- LuTiO3I (space group C2/m, #12): optB86b-vdW calculated band gap 1.61 eV
- Y3InC (space group Pm-3m): r2SCAN lowest plasma frequency of any direction 0.72 eV, highest plasma frequency of any direction 0.72 eV, root-mean-square Fermi velocity 2.73 10⁵ m/s, resistivity times mean free path 272.5 10⁻¹⁶ Ω m², resistivity times mean free path, along the best axis 272.5 10⁻¹⁶ Ω m², resistivity times mean free path, along the worst axis 272.5 10⁻¹⁶ Ω m²
- ZnC5 (space group P-3m1): r²SCAN+rVV10 density 3.45 g/cm³, energy above competing phases 29 meV/atom, cohesive energy 6.68 eV/atom, states at Fermi level 0.06 per eV per atom
- SnSb2Te (space group R-3m, #166): r2SCAN width of the hyperbolic range of photon energy 0.00 eV, chroma C* 0.00, lightness L* 94, redness a* 0.00, yellowness b* 0.00, least plasma energy over polarisations 2.24 eV
- Na2NiO2 (space group Cmc21, #36): r²SCAN+rVV10 density 3.95 g/cm³, energy above competing phases -60 meV/atom, cohesive energy 3.98 eV/atom
- BaAuI3 (space group Cm, #8): r2SCAN volume 45.8 Å³ per atom
- NaSbTe2 (space group Fd-3m): HSE06 calculated band gap 1.32 eV [expt.: NaSbTe2 (alloy, Fm-3m): band gap = 0.47 eV]
- RbSb(BF4)F3 (space group P213), gap: HSE06, wavelength: 193, thickness: 500: an independent-particle absorption spectrum (r²SCAN, shifted to HSE06's gap) calculated height of the onset of absorption above the band gap 0.06 eV, refractive index at 193 nm 1.67, birefringence at 193 nm 0.000